DFT results

Within r2SCAN meta-GGA, Mn2VSn (Fm-3m, cubic) is found to have a cell volume per atom of 16.0 Å^3/atom.

As measured, Rb3PdH5 (P4/mbm) has a volume of 20.24 Å³/atom (diffraction). Within r2SCAN meta-GGA, Rb3PdH5 (P4/mbm, tetragonal) is found to have a cell volume per atom of 20.0 Å^3/atom.

In the lab, NaSbS2 (P-1) shows a volume of 23.95 Å³/atom (diffraction). Within r2SCAN+rVV10, NaSbS2 (C2, monoclinic) is found to have a cell volume per atom of 23.4 Å^3/atom.

ZrIr3B (Pm-3m, cubic) was studied in r2SCAN meta-GGA, where its cell volume per atom equals 14.3 Å^3/atom.